Cs$_2$IBr (space group #123), 1 + 1 superlattice; GW (G0W0 from LDA); calculated band gap: 5.88 eV
GeSi3 (space group P3m1); PBE; volume: 21.2 Å³/atom
SbAsFeGaO$_6$ (space group #146), 1 + 1 superlattice; PBE+rVV10L+U (remark: not the ground state); largest spin moment on one atom: 4.253 μB
Rb$_2$Li$_2$SeS (space group #11), 2 + 2 superlattice; r2SCAN; mean distance from Se to its 4 nearest neighbours: 2.665 Å; mean distance from S to its 4 nearest neighbours: 2.552 Å
NaLiBi$_2$Te$_4$ (space group #119), 1 + 1 superlattice; RPBE+D3 (remark: doubtful: it includes the strain energy of another functional's geometry); energy of formation: -0.52 eV/atom
Cs2Na2TeS (space group P4mm), 1 + 1 superlattice; PBE; volume: 36.2 Å³/atom
PtSSe, nanosheet, two layers, turned 180°, Se over Se; PBE (remark: doubtful); electron affinity: 5.19 eV
monoclinic ordered Hf₀.₅Ti₀.₅W₀.₅Mo₀.₅Si₂ (space group Pm), superlattice period 2 + 2; PBE; density of states within about 0.4 eV of the Fermi level: 0.503 states/eV per atom
CsLaHf$_2$O$_6$ (space group #38); PBE (remark: doubtful); hole mass (harmonic mean over directions): 1.487 m_e
In$_2$SeS, nanosheet; PBE+D3(BJ) (remark: doubtful); electron affinity: 4.36 eV
Pb$_4$GeCSn$_2$ (space group #115), 1 + 1 superlattice; revTPSS; volume: 31.6 Å³/atom
MgCdZn$_2$S$_3$Te (space group #25), 2 + 2 superlattice; PET-MAD-S 1.6+D3(BJ) (machine-learned potential); volume: 23.5 Å³/atom
NbSb$_2$ (niobium diantimonide) (space group #12); PBEsol; density of states within about 0.4 eV of the Fermi level: 0.251 states/eV per atom
InSe (indium(II) selenide), nanosheet; LDA; ionization energy: 6.11 eV
Ga$_3$AlP$_2$SbAs (space group #8), 1 + 1 superlattice; rSCAN; calculated band gap: 0.78 eV
CuAu-ordered copper indium disulfide; PBEsol; volume: 20.7 Å³/atom; vs expt.: CuInS2 (I-42d): volume = 21.04 Å³/atom (diffraction)
NiRuGeSi (space group P1), 2 + 2 superlattice; MACE-MPA-0 (machine-learned potential); energy of formation: -0.41 eV/atom
KAgTa2O6 (space group P4/mmm), 1 + 1 superlattice; r2SCAN (remark: doubtful: it includes the strain energy of another functional's geometry); energy of formation: -2.59 eV/atom
In$_3$GaTe$_2$SeS (space group #156), 2 + 2 superlattice; HSE06@PBE (remark: doubtful: a single step from semilocal orbitals may not be sound here); calculated band gap: 0.54 eV
Ti2Ta2Si3Ge (space group Pm); MS2; density of states within about 0.4 eV of the Fermi level: 0.583 states/eV per atom
AgPt (space group #123), 1 + 1 superlattice; EAM (force field); volume: 15.3 Å³/atom
cubic barium metatitanate (space group #221); PBE; mean electron mass: 0.64 m_e; vs expt.: BaTiO3 (P4mm): electron mass = 6.5 m_e (n-type)
WTe$_2$ (tungsten(IV) telluride), nanosheet, two layers, parallel, Te over W; rev-vdW-DF2 (remark: doubtful); electron affinity: 3.86 eV
ScAlN$_2$ (space group #156); PBEsol; volume: 12.3 Å³/atom
Sb₂SSeTe, 2D sheet; r2SCAN+D3(BJ) (remark: doubtful); electron affinity: 4.82 eV
B2 caesium bromide; PBEsol; density: 4.612 g/cm³; mean distance to the nearest neighbour: 3.678 Å; lattice constant a: 4.247 Å; mean distance from Br to its 8 nearest neighbours: 3.678 Å; vs expt.: density = 4.44 g/cm³ (cubic), a = 4.29 Å (CsCl type)
Hf2Zr2NbVN6 (space group P3m1), 1 + 1 superlattice; PET-OMat-S (machine-learned potential) (remark: not the ground state); shear modulus (Hill average): 124.7 GPa; Young's modulus (Hill average): 319.8 GPa; elastic constant C11: 390.9 GPa; elastic constant C12: 147.5 GPa; elastic constant C13: 188.2 GPa; elastic constant C33: 369.0 GPa
Mn$_6$AgZnCN (space group #99), 1 + 1 superlattice; PBEsol; net moment: 1.10 μB/atom
WMoSe$_2$S$_2$ (space group #187), 2 + 2 superlattice; PBE; mean electron mass: 0.64 m_e
Ba$_3$SrBiSb (space group #47), 2 + 2 superlattice; PBE; calculated band gap: 0.00 eV
orthorhombic ordered Al₀.₂₅In₀.₂₅Ga₀.₅Sb (space group P222₁), superlattice period 2 + 2; r2SCAN; density: 6.504 g/cm³; mean distance to the nearest neighbour: 2.842 Å; lattice constant a: 7.820 Å; lattice constant b: 15.65 Å; lattice constant c: 3.205 Å; mean distance from In to its 6 nearest neighbours: 3.074 Å
NiRuSi$_4$ (space group #123), 1 + 1 superlattice; PBEsol; density of states within about 0.4 eV of the Fermi level: 0.350 states/eV per atom